Calculated properties

Within AM05, C15 LuNi2 (on the lattice of PuNi2) is found to have a net magnetic moment of 0.00 μB per atom. Mo2V2S3Te5 in P3m1 was studied in r²SCAN, where its net magnetic moment equals 0.17 μB per atom. V2Ti2S5Se3 in Pm was studied in HSE06+D3(BJ), where its net magnetic moment equals 0.20 μB per atom. FeSb2O6 in P-31m (P-31m order with 33% unlike pairs) was studied in HSE, where its net magnetic moment equals 0.45 μB per atom. elpasolite Cs2KVF6 was studied in r²SCAN, where its net magnetic moment equals 0.20 μB per atom. Within GGA-PBEsol, BaSrCrNbO6 in F-43m (spins alternating (001) planes) is found to have a net magnetic moment of 0.00 μB per atom. Within r²SCAN, YCrRh6 in P4/mmm (on the lattice of YCrPt6) is found to have a net magnetic moment of 0.20 μB per atom. CaMnAs in P4/nmm (at 4.5 GPa) was studied in GGA-PBEsol, where its net magnetic moment equals 0.69 μB per atom. Within vdW-DF-cx, FePd in Pm-3m (remark: not the ground state) is found to have a net magnetic moment of 1.68 μB per atom. As measured, Fe0.5Pd0.5 (alloy, Fm-3m) has a saturation moment per atom of 1.586 μB. Within GGA-PBEsol, infinite-layer nickelate GdNiO2 (at 4 GPa) is found to have a net magnetic moment of 1.73 μB per atom. Pd2Co13 in P-1 was studied in HSE, where its net magnetic moment equals 1.77 μB per atom. Within MS-B86bl, D03 Fe3Al (+1.5% uniaxial strain along [110], other dimensions held) is found to have a net magnetic moment of 1.69 μB per atom. When unstrained Fe3Al (Fm-3m) is measured, the saturation moment per atom is 1.3 μB. Within r²SCAN, VCo3Pd2 in C2/m (remark: doubtful) is found to have a net magnetic moment of 0.58 μB per atom. Sr2NiWO6 in I4/m (+2% uniaxial strain along [001], other dimensions held) was studied in GGA-PBEsol, where its net magnetic moment equals 0.20 μB per atom. Within GGA-PBEsol, CuFe2IO6 in R3 (on the lattice of CuNi2IO6) is found to have a net magnetic moment of 0.60 μB per atom. Within WC, Mn3Ge in Pm-3m (+3% uniaxial strain along [001], other dimensions held) is found to have a net magnetic moment of 1.30 μB per atom. Measurements on unstrained Mn3Ge (D0_22, I4/mmm) find a saturation moment per atom of 0.23 μB (298 K, composition Mn3.4Ge). HfCr2In in P4/mmm was studied in r²SCAN+SOC (remark: not the ground state), where its net magnetic moment equals 1.25 μB per atom. Fe5Si in P-62m (+1% biaxial strain in the (0001) plane) was studied in PBEsol+SOC, where its net magnetic moment equals 0.72 μB per atom. Within r²SCAN, PuNi5 in P6/mmm (+0.5% biaxial strain in the (0001) plane) is found to have a net magnetic moment of 1.06 μB per atom. Ta3Ir4Co in P4/mmm (on the lattice of Ta3Ir4Al) was studied in r²SCAN, where its net magnetic moment equals 0.36 μB per atom. Ti3SnO in Pm-3m was studied in GGA-PBEsol, where its net magnetic moment equals 0.38 μB per atom. Within WC, Fe2Si in P-62m is found to have a net magnetic moment of 1.27 μB per atom. MnSbS2Br in C2/m (-3% biaxial strain in the (001) plane, other dimensions held) was studied in r²SCAN+rVV10, where its net magnetic moment equals 1.00 μB per atom. VHfTaSe6 in R3 was studied in rev-vdW-DF2, where its net magnetic moment equals 0.19 μB per atom. FeCo2Cd in P4/mmm was studied in rMS-RPBEl, where its net magnetic moment equals 1.55 μB per atom. Within GGA-PBEsol, EuPd3B in Pm-3m is found to have a net magnetic moment of 1.34 μB per atom. Within N12, Li3NpSe4 in Fmmm is found to have a net magnetic moment of 0.25 μB per atom. Within r²SCAN, Mn2NiMoO6 in R3 (at 6 GPa) (remark: doubtful) is found to have a net magnetic moment of 0.80 μB per atom. Within HSE, La2Ni2O5 in C2/c (at 2 GPa) is found to have a net magnetic moment of 0.22 μB per atom. Within WC, γ′-Ni3Al in Pm-3m (remark: doubtful: the smearing may have much effect on the result) is found to have a net magnetic moment of 0.10 μB per atom. As measured, Ni3Al (Pm-3m) has a saturation moment per atom of 0.0575 μB (L12). Within HSEsol, Ba6Ni5O15 in R32 is found to have a net magnetic moment of 0.08 μB per atom. HfFe4Zr in F-43m was studied in GGA-PBEsol, where its net magnetic moment equals 0.98 μB per atom.